DFT results

According to rev-vdW-DF2, I6 Mn1 Nb1 (P-31m) has a mean atomic volume of 35.0 Å³/atom.
When Ag (P63/mmc) is measured, the volume is 18.04 Å³/atom (diffraction). According to EAM (force field), 4H-Ag (P63/mmc) (started as P63/mmc) has a mean atomic volume of 17.2 Å³/atom.
When Ru1 Ta1 (P4/mmm) is measured, the volume is 15.79 Å³/atom (diffraction). According to r2SCAN, Ru1 Ta1 (P4/mmm) has a mean atomic volume of 15.7 Å³/atom.
Experiment gives CsPbBr3 (Pm-3m) a volume of 40.45 Å³/atom (diffraction). At the revPBE+D3(BJ) level, cubic CsPbBr3 (Pm-3m) shows a mean atomic volume of 42.4 Å³/atom.
In the lab, Cd2 O7 V2 (P-1) shows a volume of 12.79 Å³/atom (296 K, diffraction). At the PBEsol level, Cd2 O7 V2 (Fd-3m) shows a mean atomic volume of 11.1 Å³/atom.
When In1 Nb1 O4 (P2/c) is measured, the volume is 11.96 Å³/atom (diffraction). At the MACE-MPA-0 (machine-learned potential) level, In1 Nb1 O4 (P-4m2) shows a mean atomic volume of 11.7 Å³/atom.
At the PET-MAD-S 1.6 (machine-learned potential) level, As1 Nb4 P5 Ta2 (Cm) ([010] axis strained uniaxially by -2%) shows a mean atomic volume of 16.0 Å³/atom.
Experimentally, LiMgAuSn (F-43m) has a volume of 16.89 Å³/atom (diffraction). According to optB88-vdW, LiMgAuSn (F-43m) has a mean atomic volume of 19.0 Å³/atom.
According to PET-OMat-S (machine-learned potential), Ge1 Pt6 Si2 (P-62m) ([11-20] axis strained uniaxially by -3%) has a mean atomic volume of 15.3 Å³/atom.
According to r2SCAN, Bi1 Li1 O3 (R-3c) has a mean atomic volume of 11.9 Å³/atom.
According to MACE-MPA-0 (machine-learned potential), La2TiScO6 (P4/mmm) has a mean atomic volume of 12.9 Å³/atom.
As measured, ZrSiO4 (I41/amd) has a volume of 10.97 Å³/atom (diffraction). At the PBEsol level, ZrSiO4 (P-4m2) shows a mean atomic volume of 10.0 Å³/atom.
At the SevenNet-l3i5 (machine-learned potential) level, FePtPdNi (Pmmm) (-1.5% biaxial strain in the (010) plane) shows a mean atomic volume of 13.6 Å³/atom.
When BN (P63/mmc) is measured, the volume is 9.04 Å³/atom (diffraction). At the LDA level, hexagonal BN shows a mean atomic volume of 8.7 Å³/atom.
When unstrained Ba1 O3 Ti1 (Amm2) is measured, the volume is 12.85 Å³/atom (diffraction). According to r2SCAN, Ba1 O3 Ti1 (Amm2) (+1.2% isotropic strain within the (100) plane) has a mean atomic volume of 13.3 Å³/atom.
According to rev-vdW-DF2, Fe1 I2 (P-3m1) has a mean atomic volume of 30.0 Å³/atom.